Calculated properties

Task: estimate the r2SCAN+D4 result for MgSiF6 [Fm-3m].
Answer: calculated min. direct gap 8.602 eV

Q: What does TPSSh give for Sr3GeO5 [P-43m] (at 20 GPa)?
A: The calculated min. direct gap is 3.796 eV.

Q: What does LAK give for zinc-blende BeSe [F-43m] (+2.4% biaxial strain in the (111) plane)?
A: The calculated min. direct gap is 4.910 eV.
In experiments on unstrained BeSe (zincblende, F-43m), the smallest direct gap is 5.5 eV (direct gap at zone centre).

Task: estimate the HSE06 result for MgCd₃Te₄ [C2/m, No. 12] (remark: doubtful: the cells may differ in a second way, such as a distortion that only some of them made, so their differences needn't come from the stated change).
Answer: calculated min. direct gap 0.578 eV

Task: estimate the vdW-DF-cx result for CdSnS₂ [P6₃mc, No. 186].
Answer: calculated min. direct gap 1.365 eV

Task: estimate the r2SCAN+D3(BJ)-ATM result for BCl3 [P63/m] (at 1 GPa).
Answer: calculated min. direct gap 5.313 eV

Task: estimate the EV93 result for MgLa₂SiO₆ [R3̄, No. 148].
Answer: calculated min. direct gap 4.300 eV

Task: estimate the B3PW91 result for GaAl2BAs4 [P3m1].
Answer: calculated min. direct gap 1.151 eV

Task: estimate the PBEsol result for Na₂BaSrP₂ [P4̄m2, No. 115].
Answer: calculated min. direct gap 1.314 eV

Q: What does B1WC give for Ba₂LaTaO₆ [R3̄, No. 148]?
A: The calculated min. direct gap is 5.127 eV.

Q: What does HSE06 give for HfRuIrAl [F-43m] (+2% uniaxial strain along [111])?
A: The calculated min. direct gap is 0.546 eV, the energy relative to the unstrained structure is 6.184 meV per atom and the uniaxial stress σ (positive in tension) is 6.691 GPa.

Task: estimate the PBEsol+U+SOC result for spinel Zn₂SiO₄.
Answer: calculated min. direct gap 2.778 eV
Experimentally, Zn2SiO4 (willemite, R-3) has a band gap of 5.4 eV.

Q: What does B3LYP give for Mg₂BN₂Br [C2/c, No. 15]?
A: The calculated min. direct gap is 5.467 eV.

Task: estimate the HSE06 result for TlRbSe [F4̄3m, No. 216].
Answer: calculated min. direct gap 2.252 eV

Q: What does evGW@r2SCAN give for SrZnSi₂N₄ [I4̄, No. 82]?
A: The calculated min. direct gap is 3.792 eV.

Q: What does HSE06 give for Mg₃ZnO₄ [R3̄m, No. 166] (-0.8% uniaxial strain along [1-100])?
A: The calculated min. direct gap is 5.227 eV.

Task: estimate the B3PW91 result for NaBaSb [P4/nmm, No. 129] (on the lattice of NaBaAs).
Answer: calculated min. direct gap 1.229 eV

Task: estimate the PBE0 result for Cd₂Zn₂SeTe₃ [P4̄m2, No. 115].
Answer: calculated min. direct gap 2.219 eV

Task: estimate the HSE06 result for CaB₂HfO₆ [R3̄c, No. 167].
Answer: calculated min. direct gap 7.006 eV

Q: What does SCAN+rVV10 give for SbS₂ [C2, No. 5] (on the lattice of AsS2)?
A: The calculated min. direct gap is 1.420 eV.

Q: What does LDA give for NaKS [F-43m]?
A: The calculated min. direct gap is 2.450 eV.

Task: estimate the HSEsol+SOC result for CoPSe [P213] (on the lattice of RhPSe).
Answer: calculated min. direct gap 1.944 eV

Q: What does LDA give for LaBiAl₂O₆ [R3, No. 146] (+3% biaxial strain in the (0001) plane, other dimensions held)?
A: The calculated min. direct gap is 2.895 eV.

Q: What does HSE06 give for ScBa2TaO6 [Amm2]?
A: The calculated min. direct gap is 2.997 eV.
In experiments on ScBa2TaO6 (Fm-3m), the band gap is 4.66 eV (powder, diffuse reflectance).